As measured, BaFe2O4 (Cmc21) has a volume of 15.47 Å³/atom (diffraction). At the DFT-HSE06 level, hexagonal barium monoferrite in P6_322 shows an atomic volume of 16.3 A^3/atom. At the r2SCAN+rVV10 level, tetragonal AgCu2PO4 in P-42c shows an atomic volume of 11.8 A^3/atom. According to DFT-r2SCAN, CoAuS2 in R-3m has an atomic volume of 16.9 A^3/atom. At the DFT-r2SCAN level, monoclinic Ba2CuCoN2 (barium copper cobalt nitride) in P2_1/c shows an atomic volume of 20.7 A^3/atom. At the r2SCAN+rVV10 level, PmP2O6Br in P-1 shows an atomic volume of 14.1 A^3/atom. According to DFT-r2SCAN, triclinic IrZn4C3 (iridium zinc carbide) in P-1 has an atomic volume of 12.7 A^3/atom. At the r2SCAN+rVV10 level, trigonal Zn4InP5 (zinc indium phosphide) in P-3m1 shows an atomic volume of 19.4 A^3/atom. At the DFT-r2SCAN level, triclinic Ca3TiOS4 in P-1 shows an atomic volume of 20.4 A^3/atom.